- hexagonal close-packed elemental ruthenium, under an applied pressure of 7.5 GPa: GFN1-xTB (tight binding) volume 13.6 Å³/atom; vs observed: Ru (P63/mmc) at ambient pressure: volume 13.55 Å³/atom (diffraction)
- Sn3GeSi2N8 [Pm], at 4 GPa: DFT-r2SCAN volume 13.1 Å³/atom